Calculated properties

Calculations on FeCrTeO6 (space group P42nm) with r2SCAN+U yield a shear modulus of 108 GPa and a Young's modulus of 277 GPa.
Calculations on Y3Si2 (space group P4/mbm) with r2SCAN+rVV10 yield a density of 4.53 g/cm³, an energy above competing phases of 28 meV/atom, a cohesive energy of 5.33 eV/atom and a states at Fermi level of 0.50 per eV per atom.
With r2SCAN, with independent particles, we obtain for CaPdGe (space group Imm2) a film's extinction coefficient k at 365 nm of 2.21 and a film's refractive index n at 365 nm of 2.01.
Calculations on MgTi2O4 (space group Cmcm) with r2SCAN+rVV10, from the Fermi surface yield a mean plasma frequency of 2.50 eV.
Calculations on the (013) surface of Sr2Au5Zn5 (space group Pmmm) with r²SCAN yield a surface energy of 0.87 J/m².
With r²SCAN, we obtain for KCuZrSe3 (space group Cmcm) a volume of 24.3 Å³ per atom.
With HSE06, we obtain for Ag4Hg3Sn2Se9 (space group P1) a least vertical distance from the electrons' band to the next, near its edge, in HSE06, up to 5 eV of 0.99 eV.
Calculations on beta-TaON with r2SCAN+rVV10 yield a volume of 10.6 Å³ per atom. In experiments on it, the volume is 10.66 Å³/atom (diffraction).
With PBEsol, we obtain for Cu3TiTe4(211) (space group P-43m) a surface energy of 0.56 J/m².
With r2SCAN+rVV10, we obtain for the (40-1) surface of Y6CN2 (space group C2/m) a work function of 3.14 eV.
With r²SCAN, we obtain for Ta4Nb2C5 (space group C2/m) a resistivity at 300 K of 34.4 μΩ cm.
With r2SCAN+rVV10, we obtain for the (12-32) surface of KBO2 (space group R-3c) a surface energy of 0.53 J/m².